Computed values

DD-r²SCANH with spin-orbit coupling predicts that tetragonal HgAg$_{2}$I$_{4}$ has a calculated band gap of 2.43 eV. Measurements on HgAg2I4 (I-4) find a band gap of 2.45 eV (nanostructure, diffuse reflectance). HSE gives orthorhombic NbOF$_{3}$ (space group Imm2) a calculated band gap of 5.25 eV.